Calculated properties

B2 FeTi by EAM (force field) (remark: without LO-TO splitting) => highest zone-center phonon 267 cm-1
half-Heusler TiPtGe in F4̄3m, no. 216, uniaxially strained by +2.4% along [001] by PET-OMAD-S (machine-learned potential) (remark: without LO-TO splitting) => highest zone-center phonon 245 cm-1
Pb2SSe in R-3m, +1.5% biaxial strain in the (0001) plane by PET-MAD-S 1.6 (machine-learned potential) => lowest optical phonon at the zone centre (negative if imaginary) 39.46 cm⁻¹
Sr₂InPS₆ in Pmm2, no. 25 by PET-OMat-S (machine-learned potential) (remark: without LO-TO splitting) => highest zone-center phonon 478 cm-1
ordered Ga₀.₂₅Al₀.₇₅N in P4̄3m, no. 215, (001) biaxial strain, ε = -2% by WC => volume 10.5 Å³/atom
α-Si₃N₄ in P31c, no. 159, +1% biaxial (0001) strain at constant perpendicular cell length by GFN1-xTB (tight binding) => calculated band gap 4.64 eV [observed: unstrained Si3N4 (P31c): optical gap 5.6 eV (powder, diffuse reflectance edge)]
ordered AlAs₀.₁₂₅P₀.₁₂₅Sb₀.₇₅ in Amm2, no. 38, +1.8% shear, axes [001] and [100] by DFT-PBEsol (remark: doubtful) => hole mass (harmonic mean over directions) 0.335 m_e
titanium cobalt germanide (TiCoGe) in P6̄2m, no. 189 by DFT-PBEsol => formation energy -0.67 eV/atom
Mg₂ScTa intermetallic in Pmm2, no. 25, (001) biaxial strain, ε = +2% by MACE-MPA-0 (machine-learned potential) => volume 21.0 Å³/atom
GeSe, sheet, -1.5% biaxial strain in its plane by r2SCAN+rVV10 => ionization potential 4.02 eV
ordered NaTa₀.₅Nb₀.₅O₃ in P4mm, no. 99 by SevenNet-l3i5+D3(BJ) (machine-learned potential) => formation energy -2.55 eV/atom
nickel silicide (NiSi) in Cmmm, no. 65 by DFT-PBEsol => calculated band gap 0.00 eV [observed: NiSi (Pnma): band gap 0 eV (a metal, no gap)]
ordered In₀.₂₅Ga₀.₂₅Al₀.₅P in P1, no. 1 by GFN1-xTB (tight binding) => energy relative to the Pm order with 62% unlike pairs 0.415 meV/atom
CuAl₃ intermetallic in P4/mmm, no. 123 by DFT-PBE (remark: doubtful) => mean Fermi velocity 11.10 10⁵ m/s, Poisson's ratio (Hill average) 0.286, longitudinal speed of sound in a polycrystal 6.247 km/s
lithium titanium tungsten oxide (Li₂TiWO₆) in R3, no. 146 by MACE-MPA-0 (machine-learned potential) => elastic constant C44 53.29 GPa, Poisson's ratio (Hill average) 0.252, longitudinal speed of sound in a polycrystal 5.867 km/s, transverse speed of sound in a polycrystal 3.380 km/s, elastic Debye temperature 509.6 K
Na3Hg2 in P4/mbm by DFT (r2SCAN) (remark: doubtful) => density of states within about 0.2 eV of the Fermi level 0.517 states/eV per atom
FeCo₂CSn in P4/mmm, no. 123 by DFT-PBEsol => density of states within about 0.2 eV of the Fermi level 0.792 states/eV per atom, spin polarisation near the Fermi level 4.19 %, largest spin moment on one atom 1.205 μB
wurtzite SiC, uniaxially strained by +1% along [0001] by HSE06@PBE => calculated band gap 3.16 eV [observed: unstrained SiC (2H, P63mc): band gap 3.2 eV]
C in R3̄m, no. 166, (0001) biaxial strain, ε = -1% by GFN1-xTB (tight binding) (remark: without LO-TO splitting) => highest zone-center phonon 1568 cm-1 [observed: unstrained C (diamond, Fd-3m): highest zone-centre phonon 1332 cm⁻¹ (single crystal, Raman)]
IrCo3GeSi3 in R3 by PW91 => volume 12.1 Å³/atom
Ba2FeTaO6 in P4/mmm, -3% uniaxial strain along [110] by DFT-PBEsol (remark: not the ground state) => density of states within about 0.2 eV of the Fermi level 0.229 states/eV per atom, spin polarisation near the Fermi level -51.49 %, largest spin moment on one atom 3.208 μB, energy relative to the unstrained cell 9.500 meV/atom, uniaxial stress, positive in tension -7.765 GPa
ScSiGeNbO₈ in I4̄m2, no. 119 by DFT (LDA) => volume 10.5 Å³/atom
magnesium cadmium zinc oxide (MgCdZn₄O₆) in P3m1, no. 156, uniaxially strained by +0.5% along [11̄00] by DFT (LDA) (remark: doubtful: the gap is so narrow that the bands may be inverted) => electron effective mass 0.13 m_e
B2 YZn in Pm-3m by DFT-PBEsol => elastic constant C44 47.29 GPa, Poisson's ratio (Hill average) 0.277, longitudinal speed of sound in a polycrystal 4.401 km/s, transverse speed of sound in a polycrystal 2.443 km/s, elastic Debye temperature 290.2 K [observed: C44 47.3 GPa (single crystal, single-crystal measurement), Debye temperature 306.8 K (single crystal, from elastic constants, single-crystal elastic constants)]